First-principles data

[DFT (PBEsol)] LiBSiO4 (space group I-4): mass density = 2.747 g/cc, mean nearest-neighbour (NN) spacing = 1.575 Å, length of lattice vector a = 4.407 Å, length of lattice vector c = 6.837 Å, ⟨d_NN⟩ (Si site, 4-fold coordination) = 1.640 Å [experiment: a = 4.379, c = 6.778 Å (diffraction)]
[DFT (PBEsol)] griceite (FLi), -1% biaxial strain in the (111) plane: length of lattice vector a = 3.982 Å, mass density = 2.729 g/cc, mean nearest-neighbour (NN) spacing = 1.991 Å, shortest F–neighbor distance in the first coordination shell = 1.991 Å, maximum first-shell bond length around fluorine = 1.991 Å, strain perpendicular to the (111) plane = 0.424 % [experiment: unstrained FLi (cubic, Fm-3m): density 2.635 g/cm³ (293 K); unstrained FLi (sodium chloride structure, Fm-3m): a = 4.02 Å (298 K)]
[WC] Al3Ru4Si (space group Im-3m): N(E) within ~0.4 eV of E_F = 0.576 states/eV per atom
[PW91] HfTiN2 (space group P4/nmm): N(E) within ~0.2 eV of E_F = 0.386 states/eV per atom
[PW91] CoCuGa2 (space group Fm-3m), on the lattice of CoCuAl2: N(E) within ~0.2 eV of E_F = 0.503 states/eV per atom, Fermi velocity averaged over the Fermi surface = 5.860 10⁵ m/s, highest spin magnetic moment among all atomic sites = 0.000 Bohr magnetons
[DFT (r2SCAN)] rock-salt CTa: average volume per atom = 11 A^3/atom [experiment: volume 11.04 Å³/atom (diffraction)]
[HSEsol] Al2AsInP2 (space group P3m1): theoretical band gap = 1.3 eV
[GW (G0W0 from PBE)] zinc-blende BP (space group F-43m): theoretical smallest direct gap = 4.331 eV [experiment: BP (F-43m): smallest direct gap 4.25 eV (film, photo- and electroreflectance)]
[DFT (PBEsol)] VNbC2 (space group P-6m2): B_0 = 250 GPa
[DFT (r2SCAN)] Al2CuIr (space group P4/mmm) (remark: doubtful): Fermi velocity averaged over the Fermi surface = 7.120 10⁵ m/s
[DFT-LDA] LiBiSe2 (space group R-3m): theoretical band gap = 0.8 eV
[DFT (r2SCAN)] CoSn2 (space group I4/mcm): theoretical band gap = 0.0 eV